Computed values

TASK gives trigonal Al2Cu2Ru (P3m1, trigonal) a density of states within about 0.2 eV of the Fermi level of 0.408 states/eV per atom.
optB88-vdW predicts that orthorhombic CaCs2S2 (Ibam, orthorhombic) has a formation energy of -1.69 eV/atom.
HSE06 hybrid DFT predicts that rhombohedral O3PbSn (R3m, rhombohedral) has a volume of 13.8 Å³/atom. Experimentally, O3PbSn (Fd-3m) has a volume of 15.39 Å³/atom (diffraction).
DFT (PBEsol) predicts that orthorhombic FI3K2V (Immm, orthorhombic) has a volume of 30.5 Å³/atom.
HSE06 hybrid DFT predicts that monoclinic In4NP3 (Cm, monoclinic) (constrained to the In4NAs3 lattice) has a calculated band gap of 0.00 eV.
DFT-LDA gives orthorhombic As3GaIn3P (Amm2, orthorhombic) a volume of 25.6 Å³/atom.
LAK predicts that cubic InNiPdZn (F-43m, cubic) has a formation energy of -0.25 eV/atom.
r2SCAN+rVV10 predicts that rhombohedral S2Sc3 (R-3m, rhombohedral) has a density of states within about 0.2 eV of the Fermi level of 0.847 states/eV per atom.
HSE06 hybrid DFT gives cubic AlPt3 (Fm-3m, cubic) (remark: without LO-TO splitting) a highest zone-center phonon of 201 cm-1.
DD-r2SCANH gives Mg2Zn3O5 (I4/mmm) a calculated band gap of 4.38 eV. When Zn0.6Mg0.4O (alloy, wurtzite, P63mc) is measured, the optical gap is 4.35 eV (film, 298 K, direct-gap plot, excitonic edge, barrier layer, optical transmittance).
r2SCAN+D3(BJ) gives TaPtSe3Te (Cm) (-2.4% biaxial strain in the (100) plane) a lattice constant a of 14.24 Å, a lattice constant b of 3.552 Å, a lattice constant c of 6.006 Å, a density of 8.914 g/cm³, a mean distance to the nearest neighbour of 2.537 Å and a shortest distance from Ta to its first shell of neighbours of 2.452 Å.
GAM predicts that monoclinic CrCuSe4 (P2/m, monoclinic) (constrained to the CrAuSe4 lattice) has a density of states within about 0.4 eV of the Fermi level of 0.366 states/eV per atom and a largest spin moment on one atom of 3.488 μB.
HSE06+D3(BJ) predicts that CuH2N (P-421m) (remark: doubtful: it relaxed to a cell whose proportions differ from the given one's by over 8%) has a calculated smallest direct gap of 1.663 eV.
r2SCAN+D4 predicts that rhombohedral CsIO6Sr2 (R-3, rhombohedral) (remark: doubtful) has a hole mass (harmonic mean over directions) of 3.351 m_e.
DFT (PBEsol) predicts that triclinic Br2Cl4InLiNa2 (P1, triclinic) (uniaxially strained by +0.8% along [100]) has a volume of 26.5 Å³/atom.
DFT-LDA predicts that rhombohedral SSb4Se3Te2 (R3m, rhombohedral) has a hole mass (harmonic mean over directions) of 0.912 m_e.
PET-OMat-S (machine-learned potential) gives tetragonal GeLi2PbS4 (I-42m, tetragonal) a highest zone-centre vibration of the computed cell of 373.9 cm⁻¹.
PET-OMat-S (machine-learned potential) gives cubic SeZn a mean lattice thermal conductivity at 300 K of 15.58 W/(m K) and a mean lattice thermal conductivity at 300 K with a single isotope of each element of 16.41 W/(m K). When SeZn (F-43m) is measured, the thermal conductivity is 18 W/(m K) (polycrystal, CVD).
revTPSS gives cubic AlF6Y (Fm-3m, cubic) ((001)-plane biaxial strain: +1.5%) a volume of 16.4 Å³/atom.
r2SCAN meta-GGA gives monoclinic BiClS2Sr (C2/m, monoclinic) a calculated band gap of 2.19 eV.
DFT (PBEsol) predicts that rhombohedral Al2BaPt (R-3m, rhombohedral) has a resistivity times mean free path, ρλ (mean over directions) of 12.07 10⁻¹⁶ Ω m², a resistivity times mean free path, ρλ (in the basal plane) of 9.526 10⁻¹⁶ Ω m², a resistivity times mean free path, ρλ (along c) of 25.87 10⁻¹⁶ Ω m², a Poisson's ratio (Hill average) of 0.268, a longitudinal speed of sound in a polycrystal of 4.037 km/s and a transverse speed of sound in a polycrystal of 2.272 km/s.
PET-OMat-S (machine-learned potential) predicts that monoclinic ordered Ba0.5Ca0.5N6 (Pm, monoclinic) has a shear modulus (Hill average) of 11.53 GPa, a Young's modulus (Hill average) of 31.09 GPa, a highest zone-centre vibration of the computed cell of 2267 cm⁻¹, a Poisson's ratio (Hill average) of 0.348, a longitudinal speed of sound in a polycrystal of 4.294 km/s and a transverse speed of sound in a polycrystal of 2.073 km/s.
MACE-MPA-0 (machine-learned potential) gives tetragonal C2Fe2La (I4/mmm, tetragonal) (+4.5% biaxial strain in (001), no Poisson relaxation) a lowest optical phonon at the zone centre (negative if imaginary) of 60.94 cm⁻¹.
HSE06 hybrid DFT gives trigonal Al3Ga2InSb6 (P3m1, trigonal) a volume of 30.1 Å³/atom.
HSE06 hybrid DFT gives C15 LaNi2 (Fd-3m) a lowest optical phonon at the zone centre (negative if imaginary) of 88.90 cm⁻¹.
r2SCAN meta-GGA predicts that bcc Li (uniaxially strained by -2.4% along [001]) has a volume of 21.1 Å³/atom. In experiments on unstrained Li (Im-3m), the volume is 21.05 Å³/atom (20 K, diffraction).
DFT-LDA gives NaAgHgGeSSe3 (P1) (remark: doubtful: it includes the strain energy of another functional's geometry) a formation energy of -0.38 eV/atom.
r2SCAN meta-GGA predicts that Lu2BiSbO6 (R3) (+0.5% biaxial strain in the (0001) plane) (remark: doubtful) has a volume of 16.9 Å³/atom.
r2SCAN+D3(BJ)-ATM gives tetragonal CuO2P (I-42d, tetragonal) (constrained to the CuBO2 lattice) a density of states within about 0.2 eV of the Fermi level of 0.353 states/eV per atom.
r2SCAN meta-GGA predicts that W2RhCo (I4/mmm) has a resistivity at 300 K of 7.7 μΩ cm.
PET-MAD-S 1.6 (machine-learned potential) gives tetragonal Se2V3 (I4/mmm, tetragonal) (remark: doubtful: it includes the strain energy of another functional's geometry) a formation energy of -0.67 eV/atom.
rVV10 predicts that Bi2OS2 (P4/nmm) has a lowest optical phonon at the zone centre (negative if imaginary) of 23.92 cm⁻¹.